{"formula": "NiMoSi", "sg": "F-43m", "case": "(110) face, t_film = 7.9 Å", "xc": "r2SCAN meta-GGA", "net magnetic moment μ [μB per atom]": 0.28}
{"formula": "Li2Te", "case": "(111)-oriented film, ~11 Å thick", "xc": "DFT (PBE)", "valence band maximum below the vacuum level [eV]": 4.57}
{"formula": "1T-NbS2", "case": "neutral V(Nb) defect, 27-atom supercell at +1% equibiaxial strain parallel to (0001), Nb-rich growth conditions", "xc": "PBE+D3(BJ)", "defect formation enthalpy ΔHf [eV]": 4.34}
{"formula": "Bi2MnCa", "sg": "P4/nmm", "case": "(100) face, t_film = 9.0 Å", "xc": "DFT (PBEsol)", "remark": "not the ground state", "vacuum work function [eV]": 3.63}
{"formula": "ZnMg5O6", "sg": "Cm", "xc": "DFT-LDA", "calculated max. energy gap near EF [eV]": 2.458, "calculated HOMO-LUMO gap [eV]": 2.458}
{"formula": "wurtzite GaN", "sg": "P6_3mc", "case": "(10-10) face, t_film = 11.2 Å", "measured": "electron affinity 4.06 eV ((10-10) face, scanning tunnelling spectroscopy in vacuum)", "xc": "revPBE+D3(BJ)", "CBM depth below vacuum [eV]": 3.99}
{"formula": "InB3N2P2", "sg": "Cm", "xc": "r2SCAN meta-GGA", "DOS within ~0.4 eV of EF [states/eV per atom]": 0.155}
{"formula": "ordered Ga0.2Al0.8P", "sg": "I-4", "case": "(100) face, t_film = 8.7 Å", "xc": "DFT (PBEsol)", "valence band maximum below the vacuum level [eV]": 5.51}
{"formula": "hexagonal GeO2", "case": "(10-11) face, t_film = 10.5 Å", "xc": "DFT (PBE)", "average distance from each atom to its closest neighbor [Å]": 1.765, "slab thickness between the outermost nuclei [Å]": 9.361, "shortest interatomic distance [Å]": 1.671}
{"formula": "Al2PAs", "sg": "R3m", "xc": "PET-OMat-S (machine-learned potential)", "G_VRH [GPa]": 42.65, "E_Hill [GPa]": 107.3, "elastic stiffness coefficient c11 [GPa]": 138.2, "elastic stiffness coefficient c12 [GPa]": 45.31, "elastic stiffness coefficient c13 [GPa]": 37.16, "elastic stiffness coefficient c33 [GPa]": 147.5}
{"formula": "GaInAsSb", "sg": "R3m", "case": "(11-20) face, t_film = 4.3 Å", "xc": "DFT-LDA", "CBM depth below vacuum [eV]": 3.93}
{"formula": "ReNCl4", "sg": "I4", "case": "neutral V(Re) defect, calculated in a cell of 24 atoms", "xc": "rev-vdW-DF2", "net spin magnetic moment per cell [Bohr magnetons]": 0.998, "maximum atom-resolved spin moment [Bohr magnetons]": 0.348}